First-principles data

With r²SCAN, we obtain for Mg2AuAg (Fm-3m) (starting from the Fm-3m structure) a cell volume per atom of 18 Å³/atom.
With HSE, we obtain for TiAu3 (Pm-3m) an E_f of -0.1 eV atom⁻¹.
Calculations on WMoPtNi (Pmmm) with DFT-LDA yield a density of states N(E) averaged over approximately E_F ± 0.2 eV of 0.869 states/eV per atom and a mean Fermi velocity ⟨v_F⟩ of 3.542 10⁵ m/s.
With GGA-PBEsol, we obtain for wurtzite ZnO (P63mc) (-2.25% biaxial strain in the (10-10) plane) a lowest q = 0 optical phonon frequency ν_opt (minus sign if imaginary) of 83.97 1/cm, a lattice thermal conductivity (κ_xx + κ_yy + κ_zz)/3 at room temperature of 43.43 W/m·K, a lattice thermal conductivity perpendicular to the c axis at room temperature of 41.64 W/m·K, a lattice contribution to the c-axis thermal conductivity at room temperature of 47.02 W/m·K and a direction-averaged lattice contribution to the thermal conductivity at room temperature with every element isotopically pure of 48.13 W/m·K. Experimentally, unstrained ZnO (P63mc) has a thermal conductivity of 54 W/(m K) (300 K, handbook value) and a thermal conductivity of 54 W/(m K) (single crystal, along c, 300 K). Experimentally, unstrained ZnO (wurtzite, P63mc) has a thermal conductivity of 60 W/(m K) (in the basal plane).
Calculations on RuRh4Al5 (P4/mmm) with r²SCAN yield a density of states N(E) averaged over approximately E_F ± 0.2 eV of 0.226 states/eV per atom.
Calculations on MgCuAl (Imma) (at 10 GPa) with HSE yield a density of states N(E) averaged over approximately E_F ± 0.2 eV of 0.184 states/eV per atom.
Calculations on NaCl-type cesium fluoride (under uniaxial strain of +1.6% in the [001] direction, other dimensions fixed) with DFT-LDA yield an E_strained − E_unstrained of 1.333 meV atom⁻¹ and a σ (uniaxial, tension positive) of 1.087 GPa.
Calculations on MoN2F4 (P-1) with r²SCAN+rVV10 yield a unit-cell parameter a of 3.263 Å, a b of 4.477 Å, a c-axis lattice parameter of 7.582 Å, a crystal density of 3.028 g cm⁻³, a mean nearest-neighbor separation of 1.686 Å and a smallest first-neighbour distance of nitrogen of 1.093 Å.
With GGA-PBEsol, we obtain for V5RhGa2 (P-4m2) a calculated band gap of 0.0 eV.
With r²SCAN, we obtain for Ba2MoCuN (P4/mmm) a net magnetization of 0.4 μB/atom.
With optB86b-vdW, we obtain for Mg2LaCdP3 (P63/mmc) (remark: doubtful: it includes the strain energy of another functional's geometry) an E_f of -0.8 eV atom⁻¹.
Calculations on Zn4AuCu (P4/mmm) with rev-vdW-DF2 yield a density of states N(E) averaged over approximately E_F ± 0.2 eV of 0.254 states/eV per atom.
Calculations on BaFeSeO6 (P312) with r²SCAN yield an E_f of -1.6 eV atom⁻¹.
Calculations on Zr4RhIn (P4/mmm) with r²SCAN yield a density of states N(E) averaged over approximately E_F ± 0.2 eV of 0.665 states/eV per atom.
With r²SCAN, we obtain for CdZn2S2Se (C222) a lowest q = 0 optical phonon frequency ν_opt (minus sign if imaginary) of 27.72 1/cm, an average high-frequency dielectric constant of 7.311 and an isotropically averaged refractive index n(λ → ∞) of 2.704.
Calculations on gallium niobate (I-4) (in the unit cell of GaVO4) with TASK yield a calculated E_g^dir of 6.008 eV.
Calculations on TiCuAl4 (I4/mmm) with r²SCAN yield a cell volume per atom of 18 Å³/atom.
Calculations on AlB4P5 (R3m) with GGA-PBEsol yield a lowest q = 0 optical phonon frequency ν_opt (minus sign if imaginary) of 89.51 1/cm.
With GGA-PBEsol, we obtain for SrBi5 (C2/m) a cell volume per atom of 32 Å³/atom.
With MACE-MPA-0 (machine-learned potential), we obtain for Ti2VSi2 (P4/mbm) (uniaxial strain ε = -1% along [110]) (remark: without LO-TO splitting) a maximum zone-center phonon frequency (no LO-TO splitting) of 428 1/cm.
Calculations on In2GaAl3N6 (P31m) with r²SCAN yield a unit-cell parameter a of 5.643 Å, a c-axis lattice parameter of 5.309 Å, a crystal density of 5.267 g cm⁻³ and a mean nearest-neighbor separation of 1.936 Å.
With GGA-PBEsol, we obtain for ordered Y2Si0.5Ge1.5O7 (Pm) a shear modulus (VRH average) of 51.89 GPa, a modulus of elasticity (Hill average) of 132.9 GPa, a highest phonon frequency at q = 0 for the cell used in the calculation of 944.6 1/cm, an Y2Si2O7–Y2Ge2O7 mixing energy (P21/m endmembers as reference) of 1.756 meV atom⁻¹, a Poisson's ratio (Voigt–Reuss–Hill average) of 0.281 and a longitudinal wave velocity of the polycrystalline aggregate of 6.040 km s⁻¹.
Calculations on Pb6S2Te3Se (Amm2) with HSE yield a calculated band gap of 0.8 eV.
Calculations on RbCdCl2Br (P4/mmm) with HSE yield a highest phonon frequency at q = 0 for the cell used in the calculation of 261.8 1/cm.